With HSE, we obtain for Sr2CrTaO6 (P4/mbm) (remark: not the ground state) a lowest photon energy hν with α ≥ 10 μm⁻¹ of 4.831 eV, an optical reflectance for 589 nm light of 12.74 %, a RI at 589 nm of 2.110, an Im(ñ) at 589 nm of 0.000, a RI at 193 nm of 2.642 and an Im(ñ) at 193 nm of 0.655.

With WC, we obtain for Rb2TiWN4 (I-4) a volume of 18.3 Å³ per atom.

Calculations on TaRh4Al5 (P4/mmm) with r²SCAN yield an electronic density of states near the Fermi level (within about 0.2 eV) of 0.283 states/eV per atom.

With LDA, we obtain for CdTe2O5 (C2/c) (remark: doubtful) a mh* (harmonic average over directions) of 2.185 m0.

Calculations on half-Heusler TiNiSn (F-43m) with SevenNet-0 (machine-learned potential) yield a longitudinal sound velocity vl (polycrystalline) of 4.885 km s⁻¹, a S-wave velocity of the polycrystalline material of 2.216 km s⁻¹ and a θD from elastic constants of 286.3 K. As measured, it has a Debye temperature of 417 K (calorimetric, low-temperature specific heat).

Calculations on Ru2Co3Si10 (R-3m) (at 5 GPa) with r²SCAN yield a dilatation ΔV/V of -2.427 %.

Calculations on WNi4Al3 (I4/mmm) with HSE yield an electronic density of states near the Fermi level (within about 0.2 eV) of 0.336 states/eV per atom.

With PET-MAD-S 1.6 (machine-learned potential), we obtain for Sr4PBr5 (C2/m) a K0 of 19 GPa.

With MACE-MPA-0 (machine-learned potential), we obtain for HfCr4Al3 (P4/mmm) a volume of 14.9 Å³ per atom.

Calculations on BaSc2Te4O12 (P-1) with HSE yield a calculated direct gap Eg,dir of 4.909 eV and a median optical transition energy of 8.846 eV.

Calculations on CsUCuSe3 (Cmcm) (+1% biaxial strain in the (100) plane) with GGA-PBEsol yield a volume of 28.4 Å³ per atom. In experiments on unstrained CsUCuSe3 (Cmcm), the volume is 29.22 Å³/atom (153 K, diffraction).

With SG4, we obtain for ZnHg4Se2Te3 (I-4m2) a Voigt–Reuss–Hill shear modulus of 14.80 GPa, a Hill-averaged Young's modulus of 40.13 GPa, a single-crystal elastic constant C11 of 71.40 GPa, a single-crystal elastic constant C12 of 27.45 GPa, a single-crystal elastic constant C13 of 40.56 GPa and a single-crystal elastic constant C33 of 57.92 GPa.